Simulation summary

Ru₃TiAl₂ (No. 164) by DFT (PBEsol) -> bulk elastic modulus 227 GPa
(110)-oriented face-centered cubic thorium surface, 8.8-Å-thick slab by r2SCAN+SOC (remark: doubtful: it includes the strain energy of another functional's geometry) -> surface energy γ 1.36 J/m2
(110)-oriented KFe₂S₃ surface (No. 63), 6.7-Å-thick slab by r2SCAN meta-GGA (remark: doubtful) -> D(E) averaged from about 0.2 eV below to about 0.2 eV above EF 0.510 states/eV per atom
beta-manganese pyrovanadate (No. 12) by DFT (PBE) (remark: not the ground state) -> atomic volume 12.6 Å^3/atom; vs experiment: volume = 12.85 Å³/atom (diffraction)
fcc aluminum by DFT (PBEsol) -> D(E) averaged from about 0.4 eV below to about 0.4 eV above EF 0.423 states/eV per atom
(001)-oriented B20 PtGa surface, 7.5-Å-thick slab by MACE-MPA-0 (machine-learned potential) -> surface energy γ 0.90 J/m2
TiSiC₂ (No. 156), P atom occupying a C lattice site (P_C) (site 2 of 8), sublattice concentration 1/24 by DFT (PBEsol) -> total spin moment per cell 1 μ_B, largest local spin magnetic moment μ_spin 0.088 μ_B
delta′-NbN (P63/mmc) by DFT-LDA -> D(E) averaged from about 0.2 eV below to about 0.2 eV above EF 0.212 states/eV per atom, mean carrier speed at the Fermi energy 4.412 10⁵ m/s